Computed values

According to r2SCAN, Li2GeO3 [Cmc21] has a binding energy of a hydrogen-like donor of 243.79 meV, an orbital radius of a hydrogen-like donor of 4.8 Å and a static permittivity that screens a point charge of 6.4.

According to r2SCAN, a (0001) slab of Hf5N6 [R-3m] has a work function of 5.72 eV.

According to r2SCAN, MoSb2 [C2/m] has a volume of 21.5 Å³/atom.

According to a learned potential, harmonic, on a structure that the potential relaxed and DFT didn't, Zn3(PO4)2 [P-1] (element: Zn) has a lowest optical phonon at Γ (negative if imaginary) by a learned potential of 38 cm⁻¹, a highest phonon at Γ without the LO shift by a learned potential of 1099 cm⁻¹, a lowest phonon among the waves that double the cell (negative if imaginary) by a learned potential of -35 cm⁻¹, a most imaginary phonon (negative, or 0 if there is none) by a learned potential of -35 cm⁻¹ and a top of the phonon spectrum by a learned potential of 1204 cm⁻¹.

At the VASP (PBEsol with hybrid band edges) level, Al-doped 4H-SiC (10^18.5 cm⁻³) grown at 1900 °C with an anion share of 1 shows a log10 of the holes per cm³ of 16.24, a log10 of the compensating charge per cm³ of 14.42 and a supersaturation of -1.10 eV.

According to r2SCAN, Ti3Pt5 [Ibam] has a volume of 15.4 Å³/atom. In the lab, it shows a volume of 15.21 Å³/atom (diffraction).

According to VASP (PBE+U), Ag(100)|NiO|MnO|MnO has a work function of 2.98 eV, an ordering energy of 64.5 meV and a work of separation of 0.495 J/m².

At the r2SCAN level, a (0001) slab of TcPt3B [P-3m1] shows a surface energy of 1.63 J/m2.

According to r2SCAN, a (110) slab of NdGaSi [I41md] has a surface energy of 1.08 J/m2.

At the r2SCAN+rVV10 level, KLiO2 [Cmme] shows a net magnetic moment of 0.00 μB/atom.

At the VASP (rev-vdW-DF2) level, SiO2 with the TON framework (T = 313 K, p = 5.5 bar) (CF4 alone) shows a heat of adsorption of 32.5 kJ/mol.

At the r2SCAN+rVV10 level, BaPtGe3 [I4mm] shows a volume of 21.4 Å³/atom. When BaPtGe3 (I4mm) is measured, the volume is 21.31 Å³/atom (293 K, diffraction).

According to r2SCAN+rVV10, Na3YCl6 [Fddd] has a formation energy of -2.35 eV/atom.

At the optB86b-vdW level, Si2O3Cl2 [C2] shows a volume of 21.5 Å³/atom. In the lab, Si2O3Cl2 (R-3) shows a volume of 20.34 Å³/atom (291 K, diffraction).

According to r2SCAN, TiPd2Al7 [I4/mmm] has a net magnetic moment of 0.00 μB/atom.

At the r2SCAN level, the (100) surface of NdNi2Sb2 [P4/nmm] (remark: on (100), nearest to Ni) shows an energy of CH4's fragments side by side in r2SCAN of 0.47 eV.

According to r2SCAN, CrFeP2 [P21/m] has a net magnetic moment of 0.00 μB/atom.

At the r2SCAN+rVV10 level, CuTaTe2 [P21/m] shows a volume of 22.4 Å³/atom.

At the DD-r2SCANH level, Li5AlO4 [Pmmn] shows an excess of the least direct gap over the band gap by DD-r2SCANH of 0.03 eV.

At the r2SCAN+rVV10 level, a (110) slab of NiCuH [P4/mmm] (no spin) shows a surface energy of 1.98 J/m2.

According to r2SCAN+U, scaled to measurement, Y4Zr3O12 [P-1] has an energy of Mn⁴⁺'s ²E line from r2SCAN+U of 1.88 eV.

At the PBEsol level, TiGeSb [Pnma] (compare: structure) shows a volume in PBEsol of 18.47 Å³ per atom and a formation energy in PBEsol of -0.470 eV per atom. In the lab, TiGeSb (P4/nmm) shows a volume of 18.76 Å³/atom (295 K, diffraction).

At the VASP (PBE) level, (⅓ ML Br + ⅓ ML Cl + ⅓ ML F)/Si(111) at strain ε = +1% (remark: counted from the hydrogen-terminated face) shows an added surface stress of -0.224 N/m.

According to r2SCAN+rVV10, Ca11Te9Br4 [C2/m] has a calculated band gap of 2.19 eV.